Simulation summary

Compound, Symmetry, Case, Functional, Result, experiment
γ-MgAgSb, -, 3 GPa, r2SCAN meta-GGA, calculated electronic band gap 0.00 eV, MgAgSb (I-4c2) at ambient pressure: band gap = 0.16 eV (estimate from experiment)
ceria (CeO2), Fm-3m, +0.75% biaxial strain in the (001) plane, r2SCAN meta-GGA, theoretical density 7.045 g/cm3; ⟨dNN⟩ 2.362 angstrom; minimum first-shell distance around O 2.362 angstrom; longest O–neighbour distance in the first coordination sphere 2.362 angstrom; strain component in the direction normal to (001) -0.430 %, "unstrained CeO2 (fluorite, Fm-3m): density = 7.13 g/cm³"